First-principles data

compound, symmetry, system, theory, remark, result, observed
NaBiSe2, No. 166, -, MACE-MPA-0 (machine-learned potential), -, lowest optical phonon at the zone centre (negative if imaginary) 71.35 cm⁻¹, -
NiAs-type IrSn, -, "biaxial ε∥ = +1%, (11-20) plane", SOGGA, -, volume 19.1 Å³/atom, unstrained IrSn (P63/mmc): volume = 19.05 Å³/atom (diffraction)
Sc3Ir2Ag, No. 65, -, r2SCAN+rVV10, -, density of states within about 0.2 eV of the Fermi level 0.477 states/eV per atom, -
TiIr7, No. 225, "biaxial ε∥ = +1%, (001) plane", OFR2, -, "density of states within about 0.2 eV of the Fermi level 0.627 states/eV per atom; energy relative to the unstrained cell 5.067 meV/atom; mean in-plane stress, positive in tension 5.857 GPa", -
ordered W0.5Mo0.5Pt, No. 139, -, PBEsol+DMFT, -, computed band gap 0.00 eV, -
Ti3Zn2Ge, No. 123, -, GGA-PBEsol, -, transverse speed of sound in a polycrystal 2.714 km/s; elastic Debye temperature 368.1 K, -
LiInGeF6, P312, -, GGA-PBEsol, -, bulk modulus 30 GPa, -
NaNbO3 (sodium niobate), No. 99, -, AM05, -, volume 12.5 Å³/atom, NaNbO3 (Pbcm): volume = 11.88 Å³/atom (diffraction)
NiCu4, No. 87, -, LDA, -, density of states within about 0.4 eV of the Fermi level 0.490 states/eV per atom, -
ordered In0.75Ga0.25Te0.25Se0.25S0.5, No. 6, -, r2SCAN+D3(BJ), -, mean electronic relative permittivity 9.586; long-wavelength refractive index (mean over directions) 3.096, -
ScRh3B2, No. 191, -, GGA-PBEsol, -, density of states within about 0.2 eV of the Fermi level 0.436 states/eV per atom; shear modulus (Hill average) 114.2 GPa; Young's modulus (Hill average) 295.8 GPa; elastic constant C11 405.0 GPa; elastic constant C12 126.8 GPa; elastic constant C13 190.4 GPa, -
FeB, Cmcm, +4.5% shear strain between [100] and [001], PBEsol+DMFT, -, computed band gap 0.00 eV, "unstrained FeB (Pnma): band gap = 0 eV (a metal, no gap)"
Cu4SnBi, No. 216, -, r2SCAN+SOC, -, density of states within about 0.2 eV of the Fermi level 0.304 states/eV per atom, -
MgTiAu2, No. 194, -, PET-MAD-S 1.6 (machine-learned potential), -, bulk modulus 111 GPa, -
RbNa2SbO4, No. 121, -, GGA-PBEsol, without LO-TO splitting, highest zone-center phonon 695 cm-1, -
KC2S2, I4/mmm, -, GGA-PBEsol, -, electron effective mass 1.54 m_e, -
Ti6In2ON, No. 225, -, HSE, -, computed band gap 0.00 eV, -
ordered TaTiGe0.5Si0.5, No. 99, -, mBEEF, -, volume 15.5 Å³/atom, -
Lu3Zr2N4, P-3m1, on the lattice of Y3Zr2N4, LDA, -, density of states within about 0.2 eV of the Fermi level 0.415 states/eV per atom, -
Ti2InB6, No. 166, -, LDA, -, density of states within about 0.2 eV of the Fermi level 0.211 states/eV per atom, -
MoVSi, P4/nmm, -, OFR2, -, density of states within about 0.2 eV of the Fermi level 0.651 states/eV per atom, -
InVO4 (indium vanadate), No. 30, -, HSE, -, computed smallest direct gap 3.823 eV, -
Ba2Ag, No. 166, -, HSE, doubtful: it includes the strain energy of another functional's geometry, formation energy -0.11 eV/atom, -
Ca2RhAgN, No. 123, -, HSE, -, density of states within about 0.4 eV of the Fermi level 0.328 states/eV per atom, -